Calculated properties

## CeAg2In (Fm-3m)
PBEsol+SOC results
calculated bandgap energy: 0.0 eV

## Ta2AlW6Ti3 (Imm2)
HSE06 results
ΔH_f: 0.0 eV per atom

## Sn2PtSe6 (P-31m), +0.75% biaxial strain in the (0001) plane
r2SCAN+rVV10 results
(0001) out-of-plane strain: -0.811 %

## Lu3AgGa2 (P4/mmm)
r2SCAN results
V/N: 21 A^3/atom

## GaB2NAs2 (P3m1)
MS0 results
calculated bandgap energy: 0.4 eV

## CsKScInCl6 (R3)
r2SCAN results
total (electronic + ionic) dielectric constant: 12

## TiSi3C4 (Amm2), +2% biaxial strain in the (001) plane, other dimensions held
HSE06 results
calculated E_g (direct): 2.601 eV

## Cu2ZnSnS4 (I-42m), +1.5% uniaxial strain along [100]
r2SCAN results
V/N: 20 A^3/atom
measured: unstrained Cu2ZnSnS4 (I-4): volume = 20.02 Å³/atom (293 K, diffraction)

## ZrPtSi (F-43m)
PBEsol results
calculated bandgap energy: 1.4 eV

## cinnabar (mercuric sulfide) (P3_221), +3% biaxial strain in the (0001) plane
PBEsol+D3(BJ) results
calculated E_g (direct): 1.557 eV
measured: unstrained HgS (P3121): band gap = 2.0 eV (red form)

## tetragonal copper cadmium germanium selenide, +0.8% uniaxial strain along [100]
r2SCAN results
c lattice constant: 11.04 Å
mass per unit volume: 5.637 g/cm3
average nearest-neighbor distance ⟨d_NN⟩: 2.441 Å
shortest Se–neighbor distance in the first coordination shell: 2.408 Å
maximum first-shell Se–neighbour separation r_max: 2.665 Å
mean ε_trans: -0.311 %
measured: unstrained Cu2CdGeSe4 (stannite, I-42m): density = 5.707 g/cm³ (300 K, X-ray); unstrained Cu2CdGeSe4 (α, stannite type, I-42m): a = 5.748, c = 11.053 Å

## In4AlN2Sb3 (R3m)
HSE06 results
ΔH_f: 0.2 eV per atom